Computed values

When the (0001) surface of NiRh2Te6 (space group P-31m) is calculated with RPBE, the CH$_3$ adsorption energy using the revised PBE functional of Hammer, Hansen and Nørskov is 1.19 eV.
In experiments on Cs2PdF6 (Fm-3m), the volume is 20.25 Å³/atom (diffraction). We ran r2SCAN meta-GGA on Cs$_2$PdF$_6$ (space group Fm$\bar{3}$m, #225) and found that its average volume per atom is 20 Å³/atom.